Simulation summary

- NaCuSe (space group P4/nmm), +1% uniaxial strain along [110]: LDA calculated lowest direct band-gap energy E_dir 0.146 eV
- ordered GaP₀.₈As₀.₂ (space group R3m), [0001]–[11̄00] shear strain: +1.5%: PBEsol calculated lowest direct band-gap energy E_dir 1.267 eV [measured: GaP0.8As0.2 (alloy, F-43m): smallest direct gap 2.44 eV (polycrystal, 1e+17 carriers per cm³, 300 K, electroreflectance)]
- InGaAl₂N₄ (space group P3m1): revPBE calculated lowest direct band-gap energy E_dir 1.258 eV
- ordered Ga₀.₅Al₀.₅As (space group P3m1), (0001) biaxial strain, ε∥ = -2.4%, ε⊥ = 0: HSEsol calculated lowest direct band-gap energy E_dir 1.787 eV
- Sr₂AlNbO₆ (space group P4/mmm): HSE03 calculated lowest direct band-gap energy E_dir 2.153 eV
- marcasite-type FeP₂ (space group Pnnm): HSE06 calculated lowest direct band-gap energy E_dir 1.984 eV
- InGaAl₂O₆ (space group R3), [112̄0] axis strained uniaxially by +1.5%: HSE06@PBE calculated lowest direct band-gap energy E_dir 4.422 eV
- ordered Sn₀.₅Ge₀.₅Se (space group Pmc2₁), [100] axis strained uniaxially by +2%: GW (G0W0@PBE) calculated lowest direct band-gap energy E_dir 1.049 eV
- TiSn₂PtSe₈ (space group C2/m), with the lattice vectors of ZrSn₂PtSe₈: HSE06 calculated lowest direct band-gap energy E_dir 0.733 eV
- CdB₂I₈ (space group P3̄m1), with the lattice vectors of MgB₂I₈: HSE06@PBE calculated lowest direct band-gap energy E_dir 1.281 eV
- HfGeO₄ (space group I4̄m2): HSE06 calculated lowest direct band-gap energy E_dir 5.174 eV
- SiO₂ (space group I4/mmm), ε = -3% along [100], all other strain components zero: HSE06@PBE calculated lowest direct band-gap energy E_dir 7.197 eV [measured: unstrained SiO2 (P42/mnm): optical gap 8.75 eV (single crystal, 290 K, optical absorption threshold)]